DFT results

Hg3GeO4 in #1 | r²SCAN+D3(BJ) | volume 17.3 Å³/atom
Zr2W3TiC6 in #99 | DFT (PBEsol) | volume 10.9 Å³/atom
rhombohedral perovskite BiAlO3, uniaxial strain ∥ [11-20]: +2.4% | hybrid DFT (HSE06) | volume 11.2 Å³/atom
LiBi in #194 | DFT (r2SCAN) | volume 23.2 Å³/atom
PtCuAl in #74 | DFT (PBEsol) | volume 13.2 Å³/atom
antiperovskite Sc3InN, at 3 gigapascals | hybrid DFT (HSE06) | volume 17.2 Å³/atom; vs expt.: Sc3InN (Pm-3m) at ambient pressure: volume 17.60 Å³/atom (diffraction)
Cd2Sn3S3Se2 in #166 | DFT (PBEsol) | volume 23.2 Å³/atom
monoclinic SrAl2O4, biaxial ε_∥ = -1%, (010) plane | PET-OMat-S (machine-learned potential) | volume 14.0 Å³/atom; vs expt.: unstrained SrAl2O4 (P21): volume 13.71 Å³/atom (diffraction)
Sc5AsS4 in #71 | DFT-LDA | volume 17.1 Å³/atom
LaNi4Ag in #216 | DFT (PBEsol) | volume 14.4 Å³/atom
AlSbSe in #11 | rev-vdW-DF2 | volume 29.2 Å³/atom
cubic perovskite BaNpO3 | PBEsol+U | volume 17.2 Å³/atom
BeZnHg4S2Se4 in #8 | DFT (r2SCAN) | volume 24.6 Å³/atom
IrCo5Ag2 in Amm2, -1% uniaxial strain along [001] | DFT (r2SCAN) | volume 13.1 Å³/atom
NiPt3S4 in Fmmm | SevenNet-l3i5 (machine-learned potential) | volume 18.3 Å³/atom
η-AuSn4 in #68, uniaxial strain ∥ [100]: +1.2% | DFT (PBEsol) | volume 25.0 Å³/atom; vs expt.: unstrained AuSn4 (Aea2): volume 24.84 Å³/atom (diffraction)
HfTi3N2 in #99, uniaxial strain ∥ [001]: +1.5% | PET-MAD-S 1.6 (machine-learned potential) | volume 13.0 Å³/atom
TiMnCo4 in #216 | DFT-LDA | volume 11.2 Å³/atom
NaCaLuH6 in #174, biaxial ε_∥ = +1.6%, (11-20) plane | PET-OMat-S+D3(BJ) (machine-learned potential) | volume 10.6 Å³/atom
Al2SnS in #122 | WC | volume 25.0 Å³/atom
TmCuGe in #186 | SevenNet-l3i5 (machine-learned potential) | volume 18.3 Å³/atom
Ba2CN2H2 in #164 | AM05 | volume 20.3 Å³/atom
C4H12Br4FeN in F-43m | rVV10 | volume 14.7 Å³/atom
PbAl2SnO6 in #123 | DFT (r2SCAN) | volume 10.4 Å³/atom
Sn3Si2 in #166, at 2 gigapascals | PET-MAD-S 1.6 (machine-learned potential) | volume 27.8 Å³/atom
WSb2 in #58 | LAK | volume 23.8 Å³/atom
Zn2Cd2S2SeTe in #40 | Stillinger-Weber (force field) | volume 25.1 Å³/atom
TlCuSnTe3 in P21/m | SOGGA | volume 28.1 Å³/atom
InGa3Al4N8 in #156, uniaxial strain ∥ [0001]: +0.75% | PET-MAD-S 1.6 (machine-learned potential) | volume 11.4 Å³/atom
C8H14O4 in #1, at 1.5 gigapascals | PET-OMAD-S+D3(BJ) (machine-learned potential) | volume 7.2 Å³/atom; vs expt.: C8H14O4 (P1) at ambient pressure: volume 8.53 Å³/atom (296 K, diffraction)
SrPdSe in #109 | DFT (r2SCAN) | volume 23.7 Å³/atom
Na2TlPO4 in #121 | optPBE-vdW | volume 15.0 Å³/atom